Calculated properties

WSiC2 (space group No. 6) was studied in PBE, where its volume equals 12 Å3/atom.
Within PBE, Ga2Al2N3As (space group No. 8) (uniaxial strain ∥ [001]: -0.75%) is found to have a DOS within ~0.2 eV of EF of 0.059 states/eV per atom, an E_strained − E_unstrained of 0.391 meV atom⁻¹ and a uniaxial stress (tension positive) of -1.257 GPa.
Within PBE, MoNi (space group No. 166) is found to have a DOS within ~0.2 eV of EF of 1.216 states/eV per atom and a Fermi-surface average of vF of 4.186 10⁵ m/s.
HfMoO5 (space group C2) (at 8 GPa) was studied in PBEsol, where its lattice parameter a equals 12.71 Å, its b equals 4.756 Å, its cell parameter along the c axis equals 5.453 Å, its density equals 7.395 g/cm3, its avg. NN distance rNN equals 1.866 Å and its min. O–1NN distance equals 1.755 Å.
Within PET-MAD-S 1.6+D3(BJ) (machine-learned potential), GeSSe (space group P3m1) is found to have a bulk elastic modulus of 41 GPa.
lonsdaleite Si (+1% (10-10) biaxial strain) was studied in LDA, where its volume equals 20 Å3/atom. When unstrained Si (Fd-3m) is measured, the volume is 20.02 Å³/atom (diffraction).
Within PBEsol, Ni2Cu3 (space group C2/m) (remark: doubtful: the average over energy may be far from the value at the Fermi level itself, and can even change the other way) is found to have a DOS within ~0.2 eV of EF of 0.770 states/eV per atom.
Within TASK, TiSiO4 (space group No. 14) (keeping the SnSiO4 lattice) is found to have a hole conductivity effective mass (directional harmonic mean) of 1.596 m_e.
Within PBE, Hf2SnNbO8 (space group No. 38) (remark: doubtful) is found to have a DOS within ~0.4 eV of EF of 0.220 states/eV per atom.
Within PBEsol, Al2AsBi (space group No. 160) (keeping the Al2SbBi lattice) is found to have an avg. NN distance rNN of 2.628 Å and an As-site bond length averaged over the 4 nearest neighbours of 2.633 Å.
Within PBE, a nanosheet of Ge2PbC3 is found to have a DOS within ~0.2 eV of EF of 0.171 states/eV per atom.
Within WC, SnSi5N8 (space group No. 166) (remark: doubtful: it includes the strain energy of another functional's geometry) is found to have a formation energy from the elements of -0.8 eV atom⁻¹.
Within SevenNet-0 (machine-learned potential), La2PtSnO6 (space group No. 148) (remark: without LO-TO splitting) is found to have a highest-frequency Γ mode without LO–TO splitting of 493 cm⁻¹.
Within SevenNet-l3i5 (machine-learned potential), NaCd2 (space group No. 227) (remark: without LO-TO splitting) is found to have a highest-frequency Γ mode without LO–TO splitting of 169 cm⁻¹.
Ta5CrC6 (space group Cmmm) was studied in MACE-MPA-0 (machine-learned potential), where its volume equals 11 Å3/atom.
Within PBEsol, Re3SnC (space group Pm-3m) is found to have a lowest zone-center optical phonon frequency (negative if imaginary) of -123.5 cm⁻¹.